| crystal | symmetry | case | experiment | method | remark | result |
|---|---|---|---|---|---|---|
| Al6SbAs5 | No. 156 | - | - | HSE06@PBE | - | computed smallest direct gap 1.589 eV |
| KLiTa2O6 | No. 155 | at a pressure of 4 GPa | - | BLYP | - | computed smallest direct gap 2.798 eV |
| CuAl | No. 166 | - | CuAl (C2/m): volume 14.03 Å³/atom (diffraction) | PET-MAD-S 1.6 (machine-learned potential) | - | volume 13 Å³/atom |
| Nb3TiN4 | No. 187 | (0001) in-plane biaxial strain of -1% | - | PET-MAD-S 1.6 (machine-learned potential) | - | volume 10 Å³/atom |
| molybdenum disulfide | - | two-dimensional (2D) nanosheet, uniaxial ε = +1.5% along the shortest lattice translation | - | PET-OMAD-S (machine-learned potential) | - | lowest optical phonon at the zone centre (negative if imaginary) 258.7 cm⁻¹ |
| Cu2Co3Ni3 | No. 166 | at a pressure of 5 GPa | - | DFT (PBE) | - | change in volume -2.604 % |
| LuPdIn | No. 189 | +2% (0001) biaxial strain, out-of-plane dimension fixed | - | DFT (PBE) | - | computed band gap 0.0 eV |
| CsCl-type ScAl | - | +2.4% (001) biaxial strain, out-of-plane dimension fixed | - | revPBE | - | density of states within about 0.2 eV of the Fermi level 0.434 states/eV per atom; mean Fermi velocity 4.543 10⁵ m/s |
| WMo2Pt6 | No. 12 | -2.4% uniaxial strain parallel to [001] | - | EAM (force field) | - | volume 16 Å³/atom |
| RuFe | Pm-3m | - | - | r2SCAN meta-GGA | - | net magnetic moment 2.0 μB/atom |
| MgLi3 | P63/mmc | - | - | DFT (PBE) | - | density 0.926 g/cm³; mean distance to the nearest neighbour 3.040 Å; lattice constant a 6.108 Å; lattice constant c 5.008 Å; mean distance from the Li site to its 12 nearest neighbours 3.057 Å |
| NbTaV2Si4 | Pmmm | at 16 GPa | - | DFT (PBE) | - | computed band gap 0.0 eV |
| Hf2SiC3 | No. 8 | - | - | PET-OMat-S (machine-learned potential) | - | shear modulus (Hill average) 101.5 GPa; Young's modulus (Hill average) 257.7 GPa; Poisson's ratio (Hill average) 0.269; longitudinal speed of sound in a polycrystal 5.812 km/s; transverse speed of sound in a polycrystal 3.266 km/s; elastic Debye temperature 469.4 K |
| Ga2AlN2P | No. 156 | (0001) in-plane biaxial strain of -1.5% | - | PET-MAD-S 1.6 (machine-learned potential) | - | volume 13 Å³/atom |
| TaNbAsP | Pmm2 | - | - | DFT (PBE) | - | volume 17 Å³/atom |
| W2Mo2Se7Te | Pm | -2% biaxial strain in the (001) plane | - | DFT-LDA | - | computed band gap 0.8 eV |
| MnFePt3Ni3 | No. 115 | - | - | r2SCAN meta-GGA | - | net magnetic moment 1.3 μB/atom |
| nickel disilicide | No. 139 | - | NiSi2 (Fm-3m): formation enthalpy -87.7 kJ/mol, or -0.303 eV/atom | DFT (PBE) | - | formation energy 0.0 eV/atom |
| Al2SeS | No. 164 | - | - | PBE+D3(BJ) | - | lowest optical phonon at the zone centre (negative if imaginary) 23.79 cm⁻¹ |
| RbInTe2 | No. 140 | - | - | DFT (PBEsol) | - | computed band gap 1.1 eV |
| beta-tungsten disilicide | - | (0001) in-plane biaxial strain of -4.5% | - | MACE-MPA-0+D3(BJ) (machine-learned potential) | - | lowest optical phonon at the zone centre (negative if imaginary) 129.5 cm⁻¹ |
| Cs2PdI2F4 | C2/m | -1% uniaxial strain along [010] | - | DFT (PBE) | doubtful | mean electron effective mass 0.21 m_e |
| rock-salt ScN | Fm-3m | - | volume 11.39 Å³/atom (diffraction) | AM05 | - | volume 11 Å³/atom |
| HfZrSnS6 | No. 156 | cell parameters taken from HfZrSnSe6 | - | PBE+D3(BJ) | - | mean distance to the nearest neighbour 2.594 Å; mean distance from the S site to its 3 nearest neighbours 2.594 Å |